| crystal | space group | system | experiment | theory | remark | volume [Å³/atom] |
|---|---|---|---|---|---|---|
| SrAgSeBr | P4/nmm | - | - | PET-MAD-S 1.6 (machine-learned potential) | - | 26 |
| Sr2ZrSnO6 | Amm2 | at 2 GPa | - | PET-OMat-S (machine-learned potential) | - | 14 |
| GaIn$_2$BP$_4$ | Pm, No. 6 | - | - | PET-OMat-S+D3(BJ) (machine-learned potential) | - | 20 |
| TiPO$_4$ (titanium(III) phosphate) | Cmcm, No. 63 | - | volume = 11.09 Å³/atom (diffraction) | SevenNet-0 (machine-learned potential) | doubtful: it relaxed to a cell whose proportions differ from the given one's by over 8% | 11 |
| TaSbO$_5$ | Cmcm, No. 63 | - | - | CHGNet 0.3.0 (machine-learned potential) | - | 14 |
| 4H-silicon carbide | P6$_3$mc, No. 186 | uniaxial [1$\bar{1}$00] strain of +0.8% | unstrained SiC (R3m): volume = 10.33 Å³/atom (diffraction) | non-SCC DFTB (tight binding) | - | 11 |
| wurtzite cadmium telluride | - | - | CdTe (F-43m): volume = 34.01 Å³/atom (diffraction) | GGA-PBEsol | - | 34 |
| GdRu$_4$Ga$_8$ | I4/mmm, No. 139 | - | - | PET-OMat-S (machine-learned potential) | - | 16 |
| ilmenite sodium bismuthate | - | - | volume = 14.31 Å³/atom (diffraction) | MACE-MPA-0 (machine-learned potential) | - | 15 |
| MnPtNi6 | Fm-3m | - | - | PET-OMat-S (machine-learned potential) | - | 12 |
| Hf$_2$S$_3$O | P2$_1$, No. 4 | (001)-plane biaxial strain: -1.2% | - | PET-MAD-S 1.6 (machine-learned potential) | - | 18 |
| EuTiO$_3$ (europium titanate) | Pm$\bar{3}$m, No. 221 | - | volume = 11.91 Å³/atom (diffraction) | MACE-MPA-0 (machine-learned potential) | - | 12 |